Simulation summary

| Compound | Space group | Case | Theory | Result | experiment |
|---|---|---|---|---|---|
| trigonal TaTiAlO6 | P312 | - | DFT-r2SCAN | E_form -3.20 eV per atom | - |
| monoclinic Sr3Li4Si2N6 | C2/m | - | r²SCAN, averaged at 300 K | direction-averaged hole mass 0.92 mₑ | - |
| trigonal In2MgS4 | P-3m1 | - | DFT-r2SCAN | E_form -1.02 eV per atom | - |
| rhombohedral ScBi2KO6 | R3 | - | DFT-HSE06 | computed smallest direct gap 3.20 eV | - |
| cubic PdBaGe | P213 | - | DFT-r2SCAN | calculated density 6.67 g/cc; decomposition energy ΔE_d (compound minus competing phases) -105 meV atom⁻¹; cohesive energy of the solid 4.16 eV per atom; DOS at E_F 0.22 per eV per atom | - |
| Ba2GaSbO6 | Fm-3m | - | GW (G0W0 from r²SCAN) | computed band-gap energy 2.56 eV | - |
| cubic GaHgCa2 | Fm-3m | - | DFT-r2SCAN | cell volume per atom 25.5 Å^3/atom | - |
| cubic PdMgCa3 | Pm-3m | - | DFT-r2SCAN | calculated density 2.42 g/cc; decomposition energy ΔE_d (compound minus competing phases) 132 meV atom⁻¹; cohesive energy of the solid 2.66 eV per atom; DOS at E_F 0.61 per eV per atom | - |
| tetragonal BiPtBa4P | P4/mmm | compare: mixture | BEEF-vdW | E_f (BEEF-vdW) -0.942 eV per atom; Bayesian error estimate for the energy of formation (BEEF-vdW) 0.176 eV per atom; ensemble spread of the energy of decomposition into competing phases 28 meV atom⁻¹; fraction of ensemble samples in which its formation from the competing phases is energetically favourable 2 % | - |
| K3Nb3W2O15 | Cmm2 | - | DFT-r2SCAN | E_form -2.64 eV per atom | - |
| ZnC4O4 | I-4 | - | DFT-r2SCAN | magnetization M 0.00 μB/atom | - |
| CdCl2-type CdBr2 | - | - | r²SCAN+D4 | cell volume per atom 29.3 Å^3/atom | - |
| monoclinic NbO2F | Cc | - | r²SCAN+rVV10 | low-frequency dielectric constant 66.0 | NbO2F (alloy, Pm-3m): static permittivity 80 (film, impedance analyser) |
| OsP | Pnma | - | DFT-r2SCAN | magnetization M 0.00 μB/atom | - |
| hexagonal Al2Y | P63/mmc | - | DFT-PBEsol | E_form -0.54 eV per atom | Al2Y (Fd-3m): formation enthalpy -160 kJ/mol (give or take 0.026, at 298 K, by high-temperature Calvet calorimetry) |
| tetragonal InThLa2 | P4/mmm | - | DFT-PBEsol | cell volume per atom 29.9 Å^3/atom | - |
| orthorhombic Sr3Li2Ge3 | Cmcm | - | r²SCAN+rVV10 | charge-current spin polarization P_j (majority spin positive) 0.0 %; root-mean-square band velocity at E_F 3.43 10⁵ m/s; minimum plasma energy ħω_p over all directions 1.17 eV; ρλ product 36.9 10⁻¹⁶ Ω m²; ρλ along the best axis 21.8 10⁻¹⁶ Ω m²; ρλ along the worst axis 101.9 10⁻¹⁶ Ω m² | - |
| monoclinic ThZrCN4 | Pm | - | DFT-HSE06 | computed smallest direct gap 3.74 eV | - |
| triclinic W2La3Li3O12 | P1 | - | DFT-r2SCAN | low-frequency dielectric constant 28.4 | - |
| tetragonal PbTl2P4O12 | I-4 | - | DFT-r2SCAN | magnetization M 0.00 μB/atom | - |
| tetragonal CoKC4O4 | P-4 | - | a learned potential, harmonic, on a structure that the potential relaxed and DFT didn't | minimum optical mode frequency at Γ from a machine-learning force field (MLFF, imaginary modes negative) -27 1/cm; ω_max(Γ) (MLIP, no LO-TO splitting) 2042 1/cm; minimum phonon frequency over cell-doubling q-points with a machine-learned interatomic potential (negative values denote imaginary frequencies) -29 1/cm; largest imaginary phonon frequency from a machine-learning potential (given as negative, 0 if none) -29 1/cm; highest phonon frequency from a machine-learned interatomic potential 2050 1/cm | - |
| orthorhombic Ga2Ca2O5 | Ima2 | - | DD-r²SCANH with spin-orbit coupling | offset of the lowest direct gap above the band gap computed with DD-r²SCANH 0.00 eV | - |
| rhombohedral SnPbS2 | R-3m | - | r²SCAN+rVV10 | cell volume per atom 25.2 Å^3/atom | - |
| Zn2SiO4 | R-3 | - | r²SCAN+rVV10 | magnetization M 0.00 μB/atom | - |
| orthorhombic AuCuS | Cmcm | - | DFT-HSE06 | computed band-gap energy 0.70 eV | - |
| tetragonal CuZrSiP | P4/nmm | - | DFT-r2SCAN | magnetization M 0.00 μB/atom | - |
| KAcNb2O7 | Cmc21 | - | r²SCAN, at 0 K, by one route | spontaneous electric polarisation (P_s) 38.2 μC/cm² | - |
| orthorhombic Y2SeS2 | Immm | - | DFT-r2SCAN | calculated density 3.85 g/cc; decomposition energy ΔE_d (compound minus competing phases) -1 meV atom⁻¹; cohesive energy of the solid 5.67 eV per atom | - |
| Te3O8 | C2 | - | DFT-HSE06 | computed band-gap energy 3.17 eV | - |
| tetragonal ZnNiLaSi2 | I-4m2 | - | DFT-PBEsol | phonon-limited electrical resistivity at room temperature in the lowest-resistivity direction 17.01 uOhm cm; ratio of the resistivity along the least conductive direction to that along the most conductive 1.23; phonon contribution to the electrical resistivity at 77 K (Ziman formula) 2.78 uOhm cm; temperature coefficient of the phonon-limited resistivity at room temperature 0.37 % per K; Drude relaxation time at room temperature 16.8 fs; DFT-PBEsol intraband plasma frequency 4.00 eV | - |
| orthorhombic KPt3C7N7 | C2221 | - | DFT-r2SCAN | magnetization M 0.00 μB/atom | - |
| monoclinic NaAuS2O8 | P21/c | - | r²SCAN, of the electrons alone, at long wavelengths | refr. index 1.772; optical birefringence 0.473 | - |